Computed values

With PBEsol, we obtain for Ge3Si4C3 in R3m (1.5 GPa) an average volume per atom of 14.5 Å³/atom. Calculations on Sr3SiN3 in R-3 with r²SCAN yield an average volume per atom of 18.2 Å³/atom. Calculations on LaAgSbF in P4/nmm (-3% uniaxial deformation along [001]) with r²SCAN yield an average volume per atom of 21.2 Å³/atom. Calculations on Sr2HfZrP4 in Imma with MACE-MPA-0 (machine-learned potential) yield an average volume per atom of 23.0 Å³/atom. With r²SCAN+SOC, we obtain for Rh4Zn3Bi in I4/mmm an average volume per atom of 14.6 Å³/atom. Calculations on RbZn4P3 in R-3m with r²SCAN yield an average volume per atom of 20.6 Å³/atom. When RbZn4P3 (P4/mmm) is measured, the volume is 20.74 Å³/atom (200 K, diffraction). Calculations on Pt5Zn in P4/mmm with vdW-DF-C09 yield an average volume per atom of 14.8 Å³/atom. Calculations on silicon carbide in P-4m2 with PET-OMat-S (machine-learned potential) yield an average volume per atom of 10.8 Å³/atom. In experiments on SiC (51-layer polytype, R3m), the volume is 10.34 Å³/atom (diffraction). Calculations on CaC2 in I4/mmm with PET-MAD-S 1.6 (machine-learned potential) yield an average volume per atom of 16.2 Å³/atom. Experiment gives CaC2 (P-1) a volume of 16.32 Å³/atom (diffraction). Calculations on Mg2TaN3 in C2/c (+1.5% uniaxial deformation along [010]) with HSE06 yield an average volume per atom of 12.3 Å³/atom. With GAM, we obtain for Co2Pb3 in P-3m1 (remark: doubtful: it relaxed to a cell whose proportions differ from the given one's by over 8%) an average volume per atom of 22.9 Å³/atom. With PBEsol, we obtain for Zr3Ru4Ge4 in Immm an average volume per atom of 16.2 Å³/atom. Calculations on TiIrGe in Pnma with r²SCAN yield an average volume per atom of 15.2 Å³/atom. With r²SCAN+D3(BJ), we obtain for TaNbI6Br2 in C2 (-1.5% uniaxial deformation along [010]) an average volume per atom of 34.4 Å³/atom. Calculations on Fe2Ru9Cu in P4/mmm with r²SCAN (remark: doubtful) yield an average volume per atom of 13.3 Å³/atom. With r²SCAN, we obtain for Ca2Cu3PdGe2P2 in C2 an average volume per atom of 16.7 Å³/atom. With r²SCAN, we obtain for TlFeH6 in R-3 (remark: not the ground state) an average volume per atom of 9.6 Å³/atom. Calculations on Sc6AlGaO2 in Fmmm (-1.5% uniaxial deformation along [010]) with PBEsol yield an average volume per atom of 16.4 Å³/atom. Calculations on Cu4AlInS6 in Cm (-1% uniaxial deformation along [001]) with r²SCAN yield an average volume per atom of 18.9 Å³/atom. Calculations on tungsten diarsenide in C2/m ((100) in-plane biaxial strain of +2.4%) with PET-MAD-S 1.6 (machine-learned potential) yield an average volume per atom of 17.7 Å³/atom. With MACE-MPA-0 (machine-learned potential), we obtain for Ir5Pd in P4/mmm an average volume per atom of 14.5 Å³/atom. Calculations on SrSnS2 in Amm2 with AM05 yield an average volume per atom of 24.3 Å³/atom. Calculations on InAlO3 in Pm-3m with MS-PBEl yield an average volume per atom of 10.1 Å³/atom. Calculations on Cr3Si-type V3Pt (-2% uniaxial deformation along [111]) with PBEsol yield an average volume per atom of 13.4 Å³/atom. In experiments on unstrained V3Pt (Pm-3n), the volume is 13.89 Å³/atom (diffraction).